Task: estimate the PET-OMat-S (machine-learned potential) result for Cu2V2O7 [C2/m] (remark: without LO-TO splitting).
Answer: highest Γ-point phonon frequency 881 cm⁻¹

Task: estimate the PET-OMAD-S+D3(BJ) (machine-learned potential) result for NaBiSSe [R3m, No. 160] (remark: without LO-TO splitting).
Answer: highest Γ-point phonon frequency 228 cm⁻¹

Q: What does MACE-MPA-0+D3(BJ) (machine-learned potential) give for MgCd2ZnTe4 [Cm] (remark: without LO-TO splitting)?
A: The highest Γ-point phonon frequency is 249 cm⁻¹.

Task: estimate the PET-OMat-S (machine-learned potential) result for Ta$_3$SbS$_{10}$ [P4mm, No. 99] (remark: without LO-TO splitting).
Answer: highest Γ-point phonon frequency 497 cm⁻¹

Q: What does EAM (force field) give for TiNi$_3$Al$_8$ [C222, No. 21] (remark: doubtful: it relaxed to a cell whose proportions differ from the given one's by over 8%; without LO-TO splitting)?
A: The highest Γ-point phonon frequency is 342 cm⁻¹.

Task: estimate the r2SCAN result for BaCdBiF [P4/nmm, No. 129] (+2% axial strain along [001] at fixed cross-section) (remark: without LO-TO splitting).
Answer: highest Γ-point phonon frequency 210 cm⁻¹

Q: What does PBEsol give for Al$_4$PAs$_2$Sb [Pmm2, No. 25] ((001) in-plane biaxial strain of +2%) (remark: without LO-TO splitting)?
A: The highest Γ-point phonon frequency is 406 cm⁻¹.

Task: estimate the MACE-MPA-0 (machine-learned potential) result for Hg$_3$ZnS$_2$Se$_2$ [P3m1, No. 156] (remark: without LO-TO splitting).
Answer: highest Γ-point phonon frequency 260 cm⁻¹

Task: estimate the MACE-MPA-0 (machine-learned potential) result for RuNiCu [I4mm, No. 107] (remark: without LO-TO splitting).
Answer: highest Γ-point phonon frequency 216 cm⁻¹

Q: What does SevenNet-l3i5 (machine-learned potential) give for cubic ZrN (at p = 5 GPa) (remark: without LO-TO splitting)?
A: The highest Γ-point phonon frequency is 479 cm⁻¹.

Q: What does PET-OMAD-S+D3(BJ) (machine-learned potential) give for ScB$_5$N$_6$ [P$\bar{6}$2m, No. 189] (remark: without LO-TO splitting)?
A: The highest Γ-point phonon frequency is 1585 cm⁻¹.

Q: What does r2SCAN give for CsNC [Amm2, No. 38] (cell parameters taken from CsNO) (remark: without LO-TO splitting)?
A: The highest Γ-point phonon frequency is 2147 cm⁻¹.

Q: What does PET-MAD-S 1.6 (machine-learned potential) give for gamma-Ge3N4 [Fd-3m] (+1.5% biaxial strain in the (001) plane) (remark: without LO-TO splitting)?
A: The highest Γ-point phonon frequency is 825 cm⁻¹.
Measurements on unstrained Ge3N4 (Fd-3m) find a highest zone-centre phonon of 854 cm⁻¹ (polycrystal, Raman).

Q: What does PET-OMAD-S (machine-learned potential) give for Si$_5$C$_3$ [P$\bar{4}$3m, No. 215] (remark: without LO-TO splitting)?
A: The highest Γ-point phonon frequency is 682 cm⁻¹.

Q: What does CHGNet 0.3.0 (machine-learned potential) give for a 2D sheet of MoSSe (under an in-plane biaxial strain of +2%) (remark: without LO-TO splitting)?
A: The highest Γ-point phonon frequency is 360 cm⁻¹.

Task: estimate the PBE result for a 2D sheet of SnS$_2$ (remark: without LO-TO splitting).
Answer: highest Γ-point phonon frequency 346 cm⁻¹